Computed values

compound	symmetry	experiment	method	volume [Å³/atom]
LiFe$_6$Ge$_5$	R$\bar{3}$m	volume 13.38 Å³/atom (diffraction)	r2SCAN	13.4
Ca$_8$La$_8$Mn$_7$Fe$_8$HfO$_{48}$	P1	-	r2SCAN+U	11.5
RbNdS$_2$	R$\bar{3}$m	volume 29.06 Å³/atom (293 K, diffraction)	r2SCAN	29.6
SrHCl	P4/nmm	volume 19.55 Å³/atom (diffraction)	r2SCAN	19.6
Hf3TiN2	C2/m	-	r2SCAN	14.7
Dy$_3$Se$_4$	I$\bar{4}$3d	-	r2SCAN	23.2
Sc$_3$CP	Cmcm	-	r2SCAN	16.6
Fe$_3$ZnSb$_8$	P2/m	-	r2SCAN	21.9
olivine-type MgAl$_2$S$_4$	-	volume 19.10 Å³/atom (diffraction)	r2SCAN	19.1
Ba3Zr2S7	I4/mmm	volume 26.55 Å³/atom (295 K, diffraction)	r2SCAN	26.9
YInO$_3$	Ibca	YInO3 (P63cm): volume 13.86 Å³/atom (diffraction)	HSE06	14.0
MgV8O20	Pm	-	r2SCAN+rVV10	12.2
hexagonal SrNiO$_3$	-	-	r2SCAN+U	11.9
Hf$_2$In$_5$	P4/mbm	-	r2SCAN+rVV10	22.9
ScTiO	P4/nmm	-	r2SCAN	13.4
In$_2$GeSe	I$\bar{4}$2d	-	HSEsol	28.7
Ag2BeSnSe4	I-42m	-	r2SCAN+rVV10	24.1
Mg24InAl15N32	P1	-	r2SCANh	10.9
SmMg2Pt	Cmcm	-	r2SCAN	22.2
ZrCuGe	Pnma	-	PBEsol	15.8
BaGa$_2$SiS$_6$	P1	-	r2SCAN+rVV10	22.7
Ca$_2$Rh$_3$Al	R$\bar{3}$m	-	r2SCAN	17.7
Tm$_7$Ta$_8$VC$_{16}$	P$\bar{1}$	-	PBEsol	12.1
Y$_3$ScO$_6$	Ia$\bar{3}$	-	r2SCAN	14.1
Nb$_2$PtSe$_7$	C2/m	-	r2SCAN+D4	22.5
ScInTe$_3$	R3m	-	vdW-DF-cx	30.0
Ca$_2$Ir$_3$O$_8$	C2/m	-	r2SCAN	13.0
Mg$_8$CoPd$_{40}$Sb$_7$	I4/mmm	-	r2SCAN	16.7
Ti3O5	C2/m	volume 10.93 Å³/atom (diffraction)	r2SCAN	10.8
Mn$_9$Fe$_4$Ga$_{11}$	Cmmm	-	r2SCAN	14.0
CuIn$_{24}$Si$_{11}$S$_{36}$	P1	-	r2SCAN+rVV10	24.9
Zr$_2$IrAl$_3$	P6$_3$/mmc	-	r2SCAN	17.0